{"formula": "wurtzite InN", "sg": "P63mc", "case": "+1.5% uniaxial strain along [1-100]", "xc": "GGA-PBEsol", "mean atomic volume [Å³ per atom]": 15.5, "experimental value": "unstrained InN (P63mc): volume 15.39 Å³/atom (diffraction)"}
{"formula": "Zr2AgAuZn2", "sg": "P-6m2", "case": "at 2.5 GPa", "xc": "SOGGA", "mean atomic volume [Å³ per atom]": 16.7}
{"formula": "TaPt", "sg": "P4/nmm", "case": "-3% biaxial strain in the (100) plane", "xc": "optB88-vdW", "mean atomic volume [Å³ per atom]": 16.7}
{"formula": "GaSb3Se4Te2", "sg": "R3m", "xc": "rVV10", "mean atomic volume [Å³ per atom]": 28.6}
{"formula": "silver aluminium sulfide", "sg": "P-4m2", "xc": "PET-OMat-S (machine-learned potential)", "mean atomic volume [Å³ per atom]": 21.6, "experimental value": "AgAlS2 (P3m1): volume 18.14 Å³/atom (diffraction)"}
{"formula": "Cs3SO4F", "sg": "P-43m", "xc": "MS2", "mean atomic volume [Å³ per atom]": 23.3}
{"formula": "Ti3Pt", "sg": "P63/mmc", "xc": "HSE06", "mean atomic volume [Å³ per atom]": 16.1, "experimental value": "Ti3Pt (Pm-3n): volume 15.91 Å³/atom (diffraction)"}
{"formula": "Y4Te3Se4", "sg": "C2/m", "xc": "GGA-PBEsol", "mean atomic volume [Å³ per atom]": 28.7}
{"formula": "ZrNb2ReS8", "sg": "P3m1", "case": "+1.6% biaxial strain in the (0001) plane", "xc": "r2SCAN+D3(BJ)", "mean atomic volume [Å³ per atom]": 20.4}
{"formula": "Ruddlesden–Popper NaLaTiO4", "xc": "PET-MAD-S 1.6 (machine-learned potential)", "mean atomic volume [Å³ per atom]": 13.3}
{"formula": "ordered BiSbS0.5Se0.5Te2", "sg": "Cm", "case": "+2% uniaxial strain along [001]", "xc": "r2SCAN+D3(BJ)", "mean atomic volume [Å³ per atom]": 31.4}
{"formula": "TlCu3O2", "sg": "P-3m1", "xc": "r²SCAN", "remark": "doubtful: it relaxed to a cell whose proportions differ from the given one's by over 8%", "mean atomic volume [Å³ per atom]": 15.9}
{"formula": "TiV2SiC4", "sg": "P3m1", "xc": "HSE06", "mean atomic volume [Å³ per atom]": 11.3}
{"formula": "Cu3O", "sg": "P-31m", "case": "at 12 GPa", "xc": "SevenNet-l3i5 (machine-learned potential)", "remark": "doubtful: it relaxed to a cell whose proportions differ from the given one's by over 8%", "mean atomic volume [Å³ per atom]": 10.2}
{"formula": "ordered Mg0.5Zn0.5KF3", "sg": "Fm-3m", "xc": "HSE06", "mean atomic volume [Å³ per atom]": 13.2}
{"formula": "Ba2CuZn", "sg": "R3m", "xc": "GGA-PBEsol", "mean atomic volume [Å³ per atom]": 35.4}
{"formula": "TaO", "sg": "P4/nmm", "case": "+2.4% uniaxial strain along [001]", "xc": "PET-MAD-S 1.6 (machine-learned potential)", "mean atomic volume [Å³ per atom]": 11.5, "experimental value": "unstrained TaO (Fm-3m): volume 10.81 Å³/atom (diffraction)"}
{"formula": "TiRu5Si4", "sg": "P4/mmm", "xc": "HSE06", "mean atomic volume [Å³ per atom]": 12.6}
{"formula": "Al2Te5", "sg": "Cmc21", "xc": "PET-OMat-S+D3(BJ) (machine-learned potential)", "mean atomic volume [Å³ per atom]": 31.4}
{"formula": "MoGeO2", "sg": "R-3m", "case": "-1% uniaxial strain along [11-20]", "xc": "HSE06", "mean atomic volume [Å³ per atom]": 11.5}
{"formula": "Rb4AuI3", "sg": "Cmmm", "xc": "CHGNet 0.3.0 (machine-learned potential)", "mean atomic volume [Å³ per atom]": 53.9}
{"formula": "cadmium metavanadate", "sg": "Amm2", "xc": "GGA-PBEsol", "mean atomic volume [Å³ per atom]": 17.0, "experimental value": "CdV2O6 (C2/m): volume 12.01 Å³/atom (diffraction)"}
{"formula": "ZrZn7", "sg": "Fm-3m", "xc": "GAM", "mean atomic volume [Å³ per atom]": 17.1}
{"formula": "ordered GaP0.4Sb0.6", "sg": "R3m", "xc": "r²SCAN", "mean atomic volume [Å³ per atom]": 25.3}